{"formula": "pyrochlore scandium disilicate", "case": "under biaxial strain of -2% in the (111) plane", "xc": "r2SCAN+D3(BJ)-ATM", "remark": "without LO-TO splitting", "highest Γ-point phonon frequency [1/cm]": 937}
{"formula": "Sr3InO", "sg": "Pm-3m", "xc": "r2SCAN", "remark": "without LO-TO splitting", "highest Γ-point phonon frequency [1/cm]": 229}
{"formula": "K2BeO2", "sg": "No. 139", "xc": "r2SCAN", "remark": "without LO-TO splitting", "highest Γ-point phonon frequency [1/cm]": 1466}
{"formula": "AgCuAl2Te4", "sg": "No. 82", "xc": "PBEsol", "remark": "without LO-TO splitting", "highest Γ-point phonon frequency [1/cm]": 317}
{"formula": "L12 Pt3In", "sg": "No. 221", "case": "under biaxial strain of -0.8% in the (111) plane", "xc": "r2SCAN", "remark": "without LO-TO splitting", "highest Γ-point phonon frequency [1/cm]": 187}
{"formula": "anti-ThCr2Si2-type Gd2BiO2", "xc": "HSE12", "remark": "without LO-TO splitting", "highest Γ-point phonon frequency [1/cm]": 518}
{"formula": "Ta9Sn2Pb", "sg": "No. 12", "case": "under biaxial strain of -2.4% in the (100) plane", "xc": "PBEsol", "remark": "without LO-TO splitting", "highest Γ-point phonon frequency [1/cm]": 213}
{"formula": "Hf3TaO", "sg": "No. 221", "xc": "PBEsol", "remark": "without LO-TO splitting", "highest Γ-point phonon frequency [1/cm]": 500}
{"formula": "B2NP", "sg": "No. 115", "case": "under biaxial strain of +1.2% in the (110) plane", "xc": "r2SCAN", "remark": "without LO-TO splitting", "highest Γ-point phonon frequency [1/cm]": 970}
{"formula": "Rh2O3(II)-type indium oxide", "case": "+1.5% strain applied along the [010] axis", "observed": "unstrained In2O3 (cubic bixbyite, Ia-3): highest zone-centre phonon 636.2 cm⁻¹ (single crystal, 10 K, Raman spectroscopy)", "xc": "PBEsol", "remark": "without LO-TO splitting", "highest Γ-point phonon frequency [1/cm]": 594}
{"formula": "In4PBiSb2", "sg": "No. 160", "xc": "PET-MAD-S 1.6 (machine-learned potential)", "remark": "without LO-TO splitting", "highest Γ-point phonon frequency [1/cm]": 299}
{"formula": "Li2InGaSe4", "sg": "No. 82", "case": "lattice parameters set to Li2InGaS4 values", "xc": "HSE06", "remark": "without LO-TO splitting", "highest Γ-point phonon frequency [1/cm]": 477}
{"formula": "RhPt2Sn", "sg": "No. 123", "case": "-2.4% strain applied along the [110] axis", "xc": "r2SCAN", "remark": "without LO-TO splitting", "highest Γ-point phonon frequency [1/cm]": 208}
{"formula": "InGaAsP", "sg": "No. 115", "case": "+1.5% strain applied along the [001] axis", "xc": "HSE06", "remark": "without LO-TO splitting", "highest Γ-point phonon frequency [1/cm]": 352}
{"formula": "otavite (CdCO3)", "sg": "R-3c", "case": "at 3 GPa", "observed": "CdCO3 (R-3c) at ambient pressure: highest zone-centre phonon 1393 cm⁻¹ (powder, Raman at ambient conditions)", "xc": "r2SCAN", "remark": "without LO-TO splitting", "highest Γ-point phonon frequency [1/cm]": 1422}
{"formula": "SrCaMg4Zn2Sn2", "sg": "No. 38", "xc": "PBEsol", "remark": "without LO-TO splitting", "highest Γ-point phonon frequency [1/cm]": 266}
{"formula": "copper aluminum disulfide (CuAlS2)", "sg": "No. 194", "case": "-1.2% strain applied along the [11-20] axis", "observed": "unstrained CuAlS2 (I-42d): highest zone-centre phonon 446 cm⁻¹ (single crystal, 300 K, Raman scattering)", "xc": "r2SCAN+D3(BJ)-ATM", "remark": "without LO-TO splitting", "highest Γ-point phonon frequency [1/cm]": 514}
{"formula": "CaAuZn2Si", "sg": "No. 107", "case": "-2.4% strain applied along the [100] axis", "xc": "PET-OMAD-S (machine-learned potential)", "remark": "without LO-TO splitting", "highest Γ-point phonon frequency [1/cm]": 340}
{"formula": "In2Ge2ScGaTe6", "sg": "No. 5", "xc": "r2SCAN", "remark": "without LO-TO splitting", "highest Γ-point phonon frequency [1/cm]": 195}
{"formula": "InGa3NAs3", "sg": "Pm", "xc": "PBEsol", "remark": "without LO-TO splitting", "highest Γ-point phonon frequency [1/cm]": 536}
{"formula": "KNa2PO3S", "sg": "Cm", "xc": "r2SCAN", "remark": "without LO-TO splitting", "highest Γ-point phonon frequency [1/cm]": 1055}
{"formula": "BaSr3Co2Pd2N2", "sg": "No. 69", "case": "+1% biaxial strain in (010), no Poisson relaxation", "xc": "PET-MAD-S 1.6 (machine-learned potential)", "remark": "without LO-TO splitting", "highest Γ-point phonon frequency [1/cm]": 800}
{"formula": "Li2Ga2S3Se", "sg": "No. 5", "xc": "r2SCAN", "remark": "without LO-TO splitting", "highest Γ-point phonon frequency [1/cm]": 376}
{"formula": "Rb2TiF4Cl2", "sg": "C2/m", "xc": "PBEsol", "remark": "without LO-TO splitting", "highest Γ-point phonon frequency [1/cm]": 590}